According to optB86b-vdW, T′-neodymium copper oxide in I4/mmm (remark: the same as without the splitting, since it is a metal in optB86b-vdW) has an ω_max(Γ) with LO-TO splitting of 506 cm-1.
At the optB86b-vdW level, magnesite (magnesium carbonate) in R3̄c shows a unit-cell parameter a of 4.662 angstrom and a cell length c of 14.978 angstrom. As measured, it has a = 4.633, c = 15.016 Å (magnesite, synthetic).
According to r2SCAN+D4, KEuSiS4 in P21 has a Eu spin moment of 6.35 μB.
According to BLYP, LaIn₃ in Pm3̄m has a compressional wave velocity vp of 3.08 km s⁻¹, a transverse sound velocity of 1.65 km s⁻¹ and a characteristic Debye temperature Θ of 177 K. Measurements on LaIn3 (Pm-3m) find a Debye temperature of 168.5 K (calorimetric, from lattice specific heat above 20 K).
According to revPBE+D3, palladium thiophosphate in P3̄m1 has a volume of 21.2 Å³ per atom. Measurements on Pd3P2S8 (P-3m1) find a volume of 22.54 Å³/atom (diffraction).
At the HSE06+D3 level, SrIn2O4 in Pnma shows a calculated band-gap energy of 3.69 eV. When it is measured, the band gap is 3.6 eV (tunnel structure).
According to revTPSS, yttrium tritelluride in Cmcm has a compressional wave velocity vp of 3.25 km s⁻¹, a transverse sound velocity of 1.89 km s⁻¹ and a characteristic Debye temperature Θ of 192 K. Experimentally, it has a Debye temperature of 184 K (in the charge-density-wave state, from the low-temperature heat capacity, on a single crystal).
According to BEEF-vdW, with its ensemble's spread, disodium trititanate in P2₁/m has a heat of formation of -2.79 eV/atom. As measured, it has a formation enthalpy of -3482 kJ/mol, or -3.007 eV/atom (298 K, Kubaschewski's thermochemical tables).
At the PBE+D3 level, Fe2P-type Pt2Ge in P-62m shows a volume of 15.3 Å³ per atom.
According to PBE0, orthorhombic perovskite samarium scandium oxide (remark: 4f levels left out) has a calculated smallest direct gap of 7.02 eV. In the lab, SmScO3 (Pnma) shows an optical gap of 5.55 eV (from extrapolating the direct absorption edge, at an unstated temperature, by spectroscopic ellipsometry, on a film).
According to CAM-B3LYP, scheelite-type barium molybdate(VI) (on the r2SCAN structure) has a calculated band-gap energy of 8.79 eV. When it is measured, the optical gap is 4.5 eV (scheelite, powder, ball-milled 5 h at 500 rpm, crystallite size 24 nm, UV-Vis absorption).
According to PBEsol, BaTe₄O₉ in C2/c has an electronic part of the relative permittivity (εel) of 4.63.
According to PBE, lithium calcium hexafluoroaluminate (LiCAF) has a calculated smallest direct gap of 7.70 eV. When it is measured, the band gap is 12.65 eV (Li2ZrF6 type).
According to r2SCAN+D4, zinc-blende indium(III) antimonide in F4̄3m has a unit-cell parameter a of 6.532 angstrom. Measurements on it find a = 6.479 Å (298 K).
At the r2SCAN+D3 level, CsGdCdSe3 in Cmcm shows a heat of formation of -1.60 eV/atom.
According to AM05, rock-salt hafnium mononitride has a unit-cell parameter a of 4.498 angstrom. Measurements on it find a = 4.518 Å (fcc).
At the PBE0 level, CeWO₄Cl in Pc shows a heat of formation of -2.72 eV/atom.
According to PBE, rock-salt thulium(II) telluride (4f electrons in the valence) (remark: the same as its TO mode, since it is a metal in this method) has a longitudinal optical phonon frequency at the Γ point of 119 cm-1. Measurements on TmTe (Fm-3m) find a zone-centre LO phonon of 146 cm⁻¹ (IR reflectivity).
At the r2SCAN+D4 level, BaGa4Se7 in Pc shows a volume of 26.4 Å³ per atom. Measurements on it find a volume of 26.01 Å³/atom (93 K, diffraction).
At the r2SCAN level, SmPO4 in P21/c shows a static dielectric constant of 11.1. When SmPO4 (P21/c) is measured, the static permittivity is 11.1 (ceramic, microwave frequency).
At the revPBE+D3 level, O3-lithium cobaltate (remark: without LO-TO splitting) shows a maximum zone-center phonon frequency (no LO-TO splitting) of 591 cm-1. Measurements on it find a highest zone-centre phonon of 595 cm⁻¹ (rhombohedral layered, Raman spectroscopy).
At the PBE+D3 level, Re₄Si₇ in Cm shows a unit-cell parameter a of 23.025 angstrom, a b lattice parameter of 3.125 angstrom, a cell length c of 8.278 angstrom and a β of 92.60 °.
According to BLYP, CsTi₃Bi₅ in P6/mmm has an elastic modulus C33 of 15.2 GPa, an elastic modulus C44 of 3.6 GPa and an elastic modulus C66 of 15.5 GPa.
At the CAM-B3LYP level, Cs₂HgSe₂ in Pbam (on the r2SCAN+rVV10 structure) shows a calculated smallest direct gap of 5.54 eV. As measured, Cs2HgSe2 (Pbam) has a band gap of 2.9 eV (powder, diffuse reflectance).
According to r2SCAN+D4, chromium germanium carbide MAX phase in P6₃/mmc has a unit-cell parameter a of 2.997 angstrom and a cell length c of 11.924 angstrom. In experiments on it, a = 2.95, c = 12.08 Å (MAX phase).
At the revTPSS level, CdCl2-type nickel diiodide in R3̄m (remark: it relaxed far from the starting structure) shows a unit-cell parameter a of 3.912 angstrom and a cell length c of 25.809 angstrom. Experiment gives it a = 3.922, c = 19.808 Å (rhombohedral R-3m layered, 300 K, hexagonal setting, neutron diffraction).
According to RPBE, strontiofluorite (strontium difluoride) has a compression modulus of 55 GPa. In the lab, it shows a bulk modulus of 71.4 GPa (at 298 K, by ultrasonic pulse superposition, on a single crystal).
At the PBE0 level, La4Cu6MnS10 in P-1 shows a Mn spin moment of 4.44 μB.
According to OFR2, BiPS4 in Ibca has a volume of 23.7 Å³ per atom. Measurements on it find a volume of 24.13 Å³/atom (diffraction).
According to PBE, Ba₂GdInSe₅ in Cmc2₁ has a Gd spin moment of 6.89 μB.
According to r2SCAN+rVV10, double perovskite lanthanum magnesium titanate has a calculated band-gap energy of 3.69 eV.
According to revPBE, monazite lanthanum orthophosphate has a heat of formation of -2.85 eV/atom. In the lab, it shows a formation enthalpy of -1912.5 kJ/mol (monoclinic, 298 K).